DFT results

| Compound | Space group | System | Functional | Remark | Result | experiment |
|---|---|---|---|---|---|---|
| M'-YTaO4 | P2/c, No. 13 | Mo_Ta, sublattice concentration 1/4 | DD-RSH-CAM | doubtful | computed maximum bandgap in the neighbourhood of the Fermi energy 3.617 eV | YTaO4 (P2/c): optical gap 5.1 eV (at an unstated temperature, from absorption and luminescence, on a powder) |
| rhombohedral Sc4CuAg3O8 | R-3m, No. 166 | - | HSE06 | - | computed Eg 3.43 eV | - |
| rhombohedral LaFeO3 | R-3c | - | r²SCAN | - | formation energy -2.77 eV atom⁻¹ | LaFeO3 (Pnma): formation enthalpy -1374 kJ/mol (298 K) |
| Zr5IrGa2 | I4/mmm | - | r2SCAN+rVV10 | doubtful: it includes the strain energy of another functional's geometry | formation energy -0.49 eV atom⁻¹ | - |
| VPt3S4Se4 | - | Fe_Pt (next to 3 S and 3 Se) in a sheet, sublattice concentration 1/9 | HSE06 | doubtful: it includes the strain energy of another functional's geometry | energy of substitution 1.26 eV | - |
| Ba4BiSe2 | I41/amd | Y substituting for Ba, 1 in 16 | WC | doubtful: it includes the strain energy of another functional's geometry | energy of substitution 1.15 eV | - |
| TiMo3S4Se4 | P3m1 | neutral Se vacancy (site 1 of 4), 36-atom cell | HSE06+D3(BJ) | - | electronic DOS in a window of about ±0.4 eV centered on the Fermi energy 0.068 states/eV per atom | - |
| monoclinic Pd3AsSe | C2/m, No. 12 | (1 0 0) face, 15.3 Å thick film | HSEsol | doubtful: it includes the strain energy of another functional's geometry | surface energy per unit area 0.54 J/m² | - |
| Mg3Ir2Ag | - | (110)-oriented film, thickness ≈ 11 Å, indices referred to the ordered cell, Cu substituted for the outermost Ag | PBEsol | - | electronic DOS in a window of about ±0.2 eV centered on the Fermi energy 0.472 states/eV per atom | - |
| NiAgSe3 | - | (010)-oriented film, thickness ≈ 12 Å, indices referred to the ordered cell, S substituted for the outermost Se | HSE06 | - | computed Eg 0.00 eV | - |
| monoclinic K2H2MnOF5 | P21/m, No. 11 | neutral V_O, 44-atom supercell | r²SCAN | not the ground state | net magnetic moment of the simulation cell (spin only) 16 μ_B; largest local magnetic moment (spin contribution) 3.434 μ_B | - |
| T′-La2CuO4 | - | Re_Cu, sublattice concentration 1/5 | PBEsol | - | electronic DOS in a window of about ±0.4 eV centered on the Fermi energy 0.180 states/eV per atom; spin polarization ratio near the Fermi energy 33.14 %; net magnetic moment of the simulation cell (spin only) 0.928 μ_B; largest local magnetic moment (spin contribution) 0.393 μ_B | - |
| Ba9LaAu4Bi2 | C2/m | middle pair | PET-MAD-S 1.6 (machine-learned potential) | - | pair association energy (negative favors association) -0.005 eV | - |
| orthorhombic ordered Na0.75Li0.25O | Amm2, No. 38 | - | HSE06 | - | volume 13.9 Å³/atom | - |
| BaNbRhAs2 | I-4m2 | (100) surface, 10.2 Å film | HSE06 | - | workfunction 3.93 eV | - |
| MnCu2Al Heusler alloy | Fm-3m | (110) surface, 8.3 Å film | PBEsol | - | workfunction 4.62 eV | - |
| PtZn3 | Pm-3m | neutral Pt vacancy, 32-atom cell, Zn-rich | rev-vdW-DF2 | doubtful: it includes the strain energy of another functional's geometry | E_f 0.12 eV | - |
| orthorhombic WCrO4 | Cmmm, No. 65 | (0 1 0) face, 6.7 Å thick film | PBEsol+SOC | not the ground state | magnetization M 0.64 μ_B/atom | - |
| rock-salt TiC | Fm-3m, No. 225 | Mg_Ti, sublattice concentration 1/27 | r²SCAN | - | electronic DOS in a window of about ±0.4 eV centered on the Fermi energy 0.181 states/eV per atom | - |
| Y2PdGa7 | P-4m2 | neutral Ga vacancy (site 5 of 5), 30-atom cell, from the pure elements | r²SCAN | doubtful: a label or description may not fit the structure that was computed | E_f 0.00 eV | - |
| orthorhombic V6Cr4MoIn | Immm, No. 71 | - | HSE06 | - | electronic DOS in a window of about ±0.4 eV centered on the Fermi energy 0.549 states/eV per atom; V6Cr5In–V6Mo5In mixing energy (Immm endmembers as reference) 20.41 meV per atom | - |
| tetragonal ordered Cd0.5Zn0.5S | P-4m2, No. 115 | (1 0 0) face, 9.8 Å thick film | r²SCAN | - | electron affinity (EA) 3.93 eV | - |
| MnCo3Ga4 | P4/mmm | - | PBEsol | - | magnetization M 0.30 μ_B/atom | - |
| Lu2Au2In | P4/mbm | Cd substituting for Au, 1 in 12 | r2SCAN+rVV10 | - | energy of substitution 1.30 eV | - |
| orthorhombic CaTiN2 | Pmmn, No. 59 | (1 0 0) face, 3.6 Å thick film | HISS | - | electron affinity (EA) 1.29 eV | - |
| kesterite Cu2ZnSnS4 | - | Co_Sn, sublattice concentration 1/5 | HSE06 | doubtful: the moment doesn't fit the electron count, so bands are partly filled on this k-mesh | computed maximum bandgap in the neighbourhood of the Fermi energy 1.215 eV; computed highest occupied to lowest unoccupied eigenvalue gap 0.000 eV; net magnetic moment of the simulation cell (spin only) 2.733 μ_B; largest local magnetic moment (spin contribution) 2.416 μ_B | - |
| triclinic Rb2Cu2ZrS4 | P-1, No. 2 | Ba_Rb, sublattice concentration 1/6 | rVV10 | - | computed highest occupied to lowest unoccupied eigenvalue gap 0.000 eV | - |
| monoclinic Sn5Se6 | C2/m, No. 12 | (0 1 0) face, 12.3 Å thick film | LDA | - | electronic DOS in a window of about ±0.2 eV centered on the Fermi energy 0.268 states/eV per atom | - |
| tetragonal BaRh2GaAs | I4mm, No. 107 | Sn_Ga, sublattice concentration 1/5 | r²SCAN | - | lattice constant a 4.200 Å; cell length c 12.34 Å; ⟨dNN⟩ (dopant site, 4-fold coordination) 2.588 Å; ΔV_atom/V_atom 1.929 % | - |
| monoclinic Ag2Cu3Al | P2/m, No. 10 | (1 1 0) face, 9.4 Å thick film | r²SCAN | - | workfunction 4.51 eV | - |
| trigonal Pd7Ag2 | P-31m, No. 162 | (10-11) face, 10.6 Å thick film | PBEsol | - | electronic DOS in a window of about ±0.2 eV centered on the Fermi energy 1.512 states/eV per atom | - |
| orthorhombic Cd2HgTe3 | Pmn21, No. 31 | (1 0 0) face, 4.6 Å thick film | optB88-vdW | - | electron affinity (EA) 3.49 eV | - |